{"compound": "CaCuP", "space_group": "P63/mmc", "method": "PBEsol", "calculated bandgap [eV]": 0.0, "measured": "CaCuP (hexagonal, planar Cu-P sheets, P63/mmc): optical gap = 2.5 eV (film, optical transmission and reflection)"}
{"compound": "orthorhombic Mo6B3C", "space_group": "Amm2, orthorhombic", "system": "biaxially strained by -1% in the (001) plane", "method": "PBEsol", "calculated bandgap [eV]": 0.0}
{"compound": "tetragonal MgScNO", "space_group": "P4/mmm, tetragonal", "method": "PBEsol+D3(BJ)-ATM", "calculated bandgap [eV]": 0.7}
{"compound": "orthorhombic LaAuSe2", "space_group": "Pnnm, orthorhombic", "method": "GW (G₀W₀@r²SCAN)", "calculated bandgap [eV]": 2.3}
{"compound": "monoclinic TlInSe2O6F2", "space_group": "Pm, monoclinic", "method": "HSE06", "calculated bandgap [eV]": 3.1}
{"compound": "L21 MnCo2Si", "system": "biaxially strained by -0.5% in the (001) plane", "method": "PBEsol", "calculated bandgap [eV]": 0.0, "measured": "unstrained MnCo2Si (full-Heusler, Fm-3m): band gap = 0 eV (metallic, no gap)"}
{"compound": "monoclinic NiPtGeO6", "space_group": "Cm, monoclinic", "method": "evGW0@r²SCAN", "calculated bandgap [eV]": 2.5}
{"compound": "Mg2ZnP2", "space_group": "P3m1", "method": "MN15", "calculated bandgap [eV]": 3.3}
{"compound": "trigonal NiRe2O8", "space_group": "P-3m1, trigonal", "system": "+3% (0001) biaxial strain, out-of-plane dimension fixed", "method": "RS-DDH", "calculated bandgap [eV]": 6.0}
{"compound": "Cd3ZnSe4", "space_group": "R3m", "method": "DD-r²SCANH", "calculated bandgap [eV]": 1.9}
{"compound": "trigonal ordered ZrS0.5SeTe0.5", "space_group": "P3m1, trigonal", "system": "with the lattice vectors of Ge2SSe2Te", "method": "HSE06", "calculated bandgap [eV]": 0.0}
{"compound": "rhombohedral LiCu3", "space_group": "R-3m, rhombohedral", "method": "mBEEF", "calculated bandgap [eV]": 0.0}
{"compound": "cubic Ba4Au4BiSb3", "space_group": "P-43m, cubic", "method": "PBEsol", "calculated bandgap [eV]": 0.0}
{"compound": "rhombohedral NaLi2BiI6", "space_group": "R3, rhombohedral", "method": "AM05", "calculated bandgap [eV]": 2.7}
{"compound": "cubic CdO2", "space_group": "Pa-3, cubic", "system": "biaxially strained by -2.4% in the (110) plane", "method": "HSE06", "calculated bandgap [eV]": 3.1}
{"compound": "rhombohedral NiRhF6", "space_group": "R-3, rhombohedral", "system": "biaxially strained by -2.4% in the (0001) plane", "method": "sX-LDA", "calculated bandgap [eV]": 2.7}